## MoB in P-6m2, #187, in the MoC lattice
DFT (PBEsol) results
density of states within about 0.2 eV of the Fermi energy: 0.813 states/eV per atom
average Fermi velocity: 4.638 10⁵ m/s

## ZnBeSTe in R3m, #160
DFT (PBEsol) results
lowest Γ-point phonon frequency excluding acoustic modes (imaginary reported as negative): 82.39 cm⁻¹

## Hf2Pd in I4/mmm, +0.5% biaxial strain in the (001) plane
DFT (PBEsol) results
strain along the (001) plane normal: -0.659 %

## rutile-type RhO2
DFT (PBEsol) results
a: 4.466 angstrom
lattice parameter c: 3.079 angstrom
volumetric mass density: 7.295 g cm⁻³
⟨dNN⟩: 1.939 angstrom
experiment: a = 4.487, c = 3.089 Å (powder X-ray diffraction), density = 7.2 g/cm³ (tetragonal, 298 K)

## omega-Ti
DFT (PBEsol) results
average volume per atom: 16.5 Å³/atom
experiment: Ti (P63/mmc): volume = 17.66 Å³/atom (diffraction)

## Cr3Mo in Fm-3m
PET-OMAD-S (machine-learned potential) results
transverse elastic wave velocity in the polycrystal: 3.275 km s⁻¹
elastic Debye temperature θD: 474.9 K

## TiSiO4 in I-4m2, #119, [110] axis strained uniaxially by -1.2%
hybrid DFT (HSE06) results
computed energy gap: 3.62 eV

## hexagonal MoP, under 8 GPa pressure
DFT (r2SCAN) results
electron-phonon resistivity at 300 K: 9.9 μΩ·cm

## B2 AlCo
DFT (PBEsol) results
average volume per atom: 11.2 Å³/atom

## LiGa2Sn in Fm-3m
DFT (PBEsol) results
ΔHf: -0.08 eV per atom

## Mg8SiGe3 in Pm-3m
DFT (r2SCAN) results
ΔHf: -0.31 eV per atom

## Li2SiO3 in Cmc21, #36
DFT (PBE) results
ΔHf: -2.52 eV per atom
experiment: formation enthalpy = -1648.1 kJ/mol, or -2.8469 eV/atom (298 K)

## CdAu in Pmma, #51, in the MgCd lattice
DFT-LDA results
computed energy gap: 0.00 eV

## La4P3Te in Pm-3m, #221
optB88-vdW results
average volume per atom: 29.6 Å³/atom

## NaNCO in R3m
DFT (PBE) results
average electron effective mass: 0.66 mₑ

## tetragonal YC2 in I4/mmm, at 6 GPa
DFT (r2SCAN) results
ρλ figure of merit for basal-plane transport: 11.94 10⁻¹⁶ Ω m²
ρ0λ along c: 7.854 10⁻¹⁶ Ω m²

## Na2O in Fm-3m, #225
DFT (r2SCAN) results
computed energy gap: 2.59 eV

## CuGa2 in P-3m1, #164
DFT (PBEsol) results
average volume per atom: 14.7 Å³/atom
experiment: CuGa2 (P4/mmm): volume = 15.59 Å³/atom (diffraction)

## ordered Cd0.5Zn0.5S in R3m, #160
DFT (PBEsol) results
average volume per atom: 21.8 Å³/atom

## VTaC2 in P-3m1, #164
MACE-MPA-0 (machine-learned potential) results
arithmetic mean of the Voigt and Reuss shear moduli: 165.6 GPa
VRH-averaged elastic modulus E: 424.6 GPa
elastic constant C11: 515.9 GPa
elastic constant C12: 187.7 GPa
elastic constant C13: 229.9 GPa
elastic constant C33: 611.5 GPa

## K4Cl3F in Pm-3m, #221
LAK results
remark: doubtful: it includes the strain energy of another functional's geometry
ΔHf: -2.41 eV per atom

## InBNSb in R3m
PET-OMAD-S (machine-learned potential) results
arithmetic mean of the Voigt and Reuss shear moduli: 42.99 GPa
VRH-averaged elastic modulus E: 112.2 GPa
elastic constant C11: 173.7 GPa
elastic constant C12: 61.52 GPa
elastic constant C13: 47.37 GPa
elastic constant C33: 201.1 GPa

## ZnSr2N2 in I4/mmm, #139, +0.75% isotropic strain within the (001) plane
PET-MAD-S 1.6 (machine-learned potential) results
average volume per atom: 19.1 Å³/atom
experiment: unstrained ZnSr2N2 (I4/mmm): volume = 19.24 Å³/atom (diffraction)

## rock-salt NbC in Fm-3m
PET-OMAD-S (machine-learned potential) results
average volume per atom: 11.0 Å³/atom
experiment: volume = 11.16 Å³/atom (diffraction)

## zinc-blende AlAs in F-43m
DFT (PBEsol) results
a: 5.674 angstrom
volumetric mass density: 3.706 g cm⁻³
⟨dNN⟩: 2.457 angstrom
minimum distance from As to its nearest neighbors: 2.457 angstrom
longest center-to-vertex distance in the As coordination polyhedron: 2.457 angstrom
experiment: a = 5.662 Å, density = 3.76 g/cm³ (zincblende)

## AlB2N2P in I-4m2, #119
DFT (PBEsol) results
remark: without LO-TO splitting
highest phonon wavenumber at q = 0 (without LO–TO splitting): 938 cm⁻¹

## Al3Ag in I4/mmm, #139
DFT (PBEsol) results
electron-phonon resistivity at 300 K: 6.4 μΩ·cm

## AlB2-type HfB2 in P6/mmm, +4.5% shear strain between [1-100] and [11-20]
DFT (PBEsol) results
density of states within about 0.2 eV of the Fermi energy: 0.096 states/eV per atom
isotropically averaged Drude plasma energy: 4.608 eV
direction-averaged ρλ: 22.46 10⁻¹⁶ Ω m²
strain energy Es: 16.92 meV per atom
stress in shear: 12.45 GPa

## SnCu2In in P-6m2, #187
PET-OMat-S (machine-learned potential) results
arithmetic mean of the Voigt and Reuss shear moduli: 20.91 GPa
VRH-averaged elastic modulus E: 57.21 GPa
elastic constant C11: 90.53 GPa
elastic constant C12: 70.66 GPa
elastic constant C13: 51.80 GPa
elastic constant C33: 121.1 GPa

## Al3NiPt in P3m1, #156
DFT (PBEsol) results
elastic constant C33: 317.1 GPa
elastic constant C44: 82.82 GPa
isotropically averaged Drude plasma energy: 5.339 eV
ωp (basal plane): 5.757 eV
free-carrier plasma energy in the c direction: 4.384 eV
direction-averaged ρλ: 15.68 10⁻¹⁶ Ω m²

## RuO2 in P42/mnm, #136
DFT-LDA results
density of states within about 0.2 eV of the Fermi energy: 0.545 states/eV per atom

## Cd4TeS3 in Cm
DFT (PBEsol) results
average volume per atom: 27.0 Å³/atom